First-principles data

Compound & Symmetry & Functional & Remark & Result & lab value \\
\hline
monoclinic In2AlN3 & Cm & HSE06 hybrid DFT & - & calculated Eg (direct) 1.62 eV & - \\
monoclinic HfTi2O6 & C2/m & HSE06 hybrid DFT & - & calculated Eg (direct) 4.90 eV & - \\
rhombohedral AlGeSe & R-3m & HSE06 hybrid DFT & - & calculated Eg (direct) 1.40 eV; D_calc 3.79 g cm⁻³; E_compound − E_competing phases 3 meV atom⁻¹ & - \\
tetragonal ZnGa2SiAs4 & I-42m & r2SCAN meta-GGA & - & calculated Eg (direct) 1.28 eV & - \\
zinc-blende BP & F-43m & HSE06 hybrid DFT & - & calculated Eg (direct) 4.34 eV & BP (F-43m): smallest direct gap 4.25 eV (film, photo- and electroreflectance) \\
orthorhombic CdGaSbTe & Pmn2_1 & HSE06 hybrid DFT & - & calculated Eg (direct) 1.05 eV & - \\
ilmenite-type ZnTiO3 & - & r2SCAN+U & - & calculated Eg (direct) 3.59 eV & band gap 3.1 eV \\
rhombohedral LiSbO3 & R-3 & HSE06 hybrid DFT & - & calculated Eg (direct) 5.10 eV & - \\
monoclinic InRuO4 & P2_1/c & HSE06 hybrid DFT & - & calculated Eg (direct) 1.90 eV & - \\
orthorhombic Tm2Te3 & Fddd & HSE06 hybrid DFT & 4f levels left out & calculated Eg (direct) 1.09 eV & - \\
Pr2SeS2 & Pnma & HSE06 hybrid DFT & 4f levels left out & calculated Eg (direct) 1.25 eV; calculated energy gap including spin-orbit interaction 1.18 eV & - \\
SrZnSnSe4 & Ama2 & HSE06 hybrid DFT & - & calculated Eg (direct) 2.68 eV; calculated energy gap including spin-orbit interaction 2.56 eV & SrZnSnSe4 (orthorhombic): band gap 2.14 eV \\
trigonal GaSiO3 & P-31m & r2SCANh & - & calculated Eg (direct) 5.46 eV; calculated energy gap including spin-orbit interaction 5.47 eV; D_calc 4.27 g cm⁻³; E_compound − E_competing phases 56 meV atom⁻¹ & - \\
GeS2 & P42/nmc & HSE06 hybrid DFT & - & calculated Eg (direct) 2.46 eV & - \\
Cd2Zn2Te3Se & C2 & r2SCANh & - & calculated Eg (direct) 1.83 eV; calculated energy gap including spin-orbit interaction 1.60 eV; D_calc 5.66 g cm⁻³; E_compound − E_competing phases 27 meV atom⁻¹ & - \\
monoclinic BaV3O8 & P2_1/m & r2SCAN+U & - & calculated Eg (direct) 1.75 eV; calculated energy gap including spin-orbit interaction 1.72 eV & - \\